Calculated properties

When unstrained GaP (F-43m) is measured, the highest zone-centre phonon is 366 cm⁻¹ (300 K, infrared reflectivity).
Task: estimate the DFT (r2SCAN) result for wurtzite GaP ((0001) biaxial strain, ε = -1.5%) (remark: without LO-TO splitting).
Answer: ω<sub>max</sub>(Γ) 380 cm-1

Task: estimate the rev-vdW-DF2 result for Mo<sub>3</sub>S<sub>4</sub>Se<sub>2</sub> (P3m1).
Answer: mass per unit volume 5.720 g/cc, mean nearest-neighbour distance 2.454 Å, a-axis length 3.210 Å, lattice parameter c 18.68 Å and average of the 6 shortest interatomic distances from the Mo site 2.472 Å

Q: What does DFT (PBEsol) give for Ga<sub>5</sub>AlP<sub>5</sub>Sb (P3m1)?
A: The lowest Γ-point phonon frequency excluding acoustic modes (imaginary reported as negative) is 35.82 cm-1.

Q: What does DFT (PBE) give for VO<sub>2</sub>(B)?
A: The mean density of states in a window of roughly ±0.4 eV centred on E<sub>F</sub> is 0.384 states/eV per atom, the spin polarization near the Fermi level is 95.09 % and the maximum site-projected spin moment is 1.264 Bohr magnetons.

Q: What does MACE-MPA-0 (machine-learned potential) give for Hf<sub>3</sub>ZrCN<sub>3</sub> (I4mm) (remark: without LO-TO splitting)?
A: The ω<sub>max</sub>(Γ) is 580 cm-1.

Task: estimate the DFT (r2SCAN) result for Sc2InN3 (P-3m1) (-2% uniaxial strain along [0001]) (remark: doubtful).
Answer: hole effective mass m<sub>h</sub>* harmonically averaged over directions 0.584 m_0

Task: estimate the DFT (PBE) result for FeNi<sub>2</sub>TeO<sub>6</sub> (R3) ((0001) biaxial strain, ε = +1%) (remark: not the ground state; doubtful).
Answer: mean density of states in a window of roughly ±0.2 eV centred on E<sub>F</sub> 0.253 states/eV per atom, spin polarization near the Fermi level -91.22 %, maximum site-projected spin moment 3.829 Bohr magnetons and strain energy per atom 1.817 meV atom⁻¹

Task: estimate the PET-OMat-S (machine-learned potential) result for Y4Se3 (R-3m).
Answer: stiffness matrix element C44 45.44 GPa, ν<sub>H</sub> 0.292, polycrystalline P-wave velocity 4.447 km/s, transverse sound velocity v<sub>t</sub> of the polycrystalline aggregate 2.412 km/s and Debye temperature from elastic constants 270.9 K

Q: What does MEAM (force field) give for FeMnNi (Fmm2) (+1% [100] uniaxial strain)?
A: The strain energy per atom is 0.314 meV atom⁻¹ and the uniaxial normal stress (compression negative) is 0.870 GPa.

Q: What does SCAN give for Li<sub>4</sub>SnSiP<sub>4</sub> (Amm2) (P = 3 GPa)?
A: The calculated bandgap is 0.00 eV.

Task: estimate the MACE-MPA-0 (machine-learned potential) result for In<sub>5</sub>Ga<sub>2</sub>Sb<sub>7</sub> (R3m).
Answer: formation energy -0.12 eV per atom

Task: estimate the DFT (PBE) result for PbSnO<sub>2</sub>Se (I4mm) (using the PbSnO<sub>2</sub>S cell parameters).
Answer: calculated bandgap 0.00 eV

Task: estimate the DFT (LDA) result for CaBe2As2 (P-3m1).
Answer: formation energy -0.67 eV per atom

Q: What does SevenNet-0 (machine-learned potential) give for VSi (Fm-3m)?
A: The formation energy is -0.03 eV per atom.

Q: What does DFT (PBEsol) give for BaPbZr<sub>2</sub>O<sub>6</sub> (P4/mmm) (+3% axial strain along [110] at fixed cross-section)?
A: The mean nearest-neighbour distance is 2.264 Å, the minimum first-shell coordination distance d<sub>min</sub> of Pb is 2.947 Å and the maximum distance from Pb to its first-shell neighbors is 3.036 Å.

Task: estimate the HSE06@PBE result for BaCdAs<sub>2</sub>O<sub>7</sub> (P-1) ((001) biaxial strain, ε = +1.5%).
Answer: calculated lowest direct bandgap 4.399 eV

Q: What does WC give for Mg<sub>3</sub>Se<sub>2</sub>Te (P3m1) ((0001) biaxial strain, ε = +1.5%)?
A: The strain energy per atom is 2.587 meV atom⁻¹ and the average in-plane stress (σ<sub>xx</sub> + σ<sub>yy</sub>)/2 (tensile > 0) is 0.934 GPa.

Task: estimate the PBE+rVV10L result for Mo<sub>2</sub>SeTe<sub>3</sub> (P3m1) (-2% [0001] uniaxial strain).
Answer: calculated lowest direct bandgap 0.717 eV

Task: estimate the DFT (PBEsol) result for Hf<sub>3</sub>SnO<sub>8</sub> (Pmm2) (+2% axial strain along [100] at fixed cross-section) (remark: doubtful).
Answer: hole effective mass m<sub>h</sub>* harmonically averaged over directions 1.899 m_0

Q: What does DFT (PBE) give for Bi<sub>2</sub>TaSbO<sub>8</sub> (Cm) ((010) biaxial strain, ε = +0.75%)?
A: The m<sub>e</sub>* is 1.01 m_0.

Task: estimate the PET-MAD-S 1.6 (machine-learned potential) result for GeTeO<sub>4</sub> (Cmmm).
Answer: volume per atom 11.9 Å^3/atom

Measurements on ZrO2 (P21/c) find a volume of 11.73 Å³/atom (298 K, diffraction).
Task: estimate the r²SCAN+D3(BJ)-ATM result for monoclinic ZrO<sub>2</sub> (P2<sub>1</sub>/c).
Answer: volume per atom 11.7 Å^3/atom

Q: What does HSE03 give for Bi2OSI2 (P-4m2)?
A: The calculated lowest direct bandgap is 2.094 eV.

Task: estimate the DFT (PBEsol) result for YCd (Pm-3m).
Answer: mean density of states in a window of roughly ±0.2 eV centred on E<sub>F</sub> 1.182 states/eV per atom and ⟨v<sub>F</sub>⟩ 2.893 10⁵ m/s

Q: What does SCAN give for BiRuLa<sub>2</sub>O<sub>6</sub> (R3) (P = 7.5 GPa)?
A: The net magnetization is 0.10 μ_B/atom.

Q: What does vdW-DF-cx give for CaCNP (R3m) (remark: doubtful: it includes the strain energy of another functional's geometry)?
A: The formation energy is -0.45 eV per atom.

Q: What does PBEsol+SOC give for Ga<sub>5</sub>AlP<sub>4</sub>As<sub>2</sub> (Cm) ((100) biaxial strain, ε = -4.5%)?
A: The calculated bandgap is 0.80 eV.

Task: estimate the DFT (PBE) result for IrCo<sub>3</sub>Si<sub>4</sub> (R3) (+1% [0001] uniaxial strain) (remark: without LO-TO splitting).
Answer: ω<sub>max</sub>(Γ) 413 cm-1

Task: estimate the DFT (r2SCAN) result for RbK₂Mn₂O₄ (Cmcm).
Answer: maximum site-projected spin moment 3.470 Bohr magnetons

Task: estimate the LAK result for Ca2CdGe (Fmmm) (+2% uniaxial strain along [001]).
Answer: mean density of states in a window of roughly ±0.2 eV centred on E<sub>F</sub> 0.298 states/eV per atom

Task: estimate the hybrid DFT (HSE06) result for a sheet of ZrSSe.
Answer: calculated lowest direct bandgap 1.616 eV

Task: estimate the MACE-MPA-0 (machine-learned potential) result for Mn6RuPd (P-6m2) (+0.75% biaxial strain in the (0001) plane).
Answer: strain energy per atom 1.022 meV atom⁻¹ and average in-plane stress (σ<sub>xx</sub> + σ<sub>yy</sub>)/2 (tensile > 0) 1.692 GPa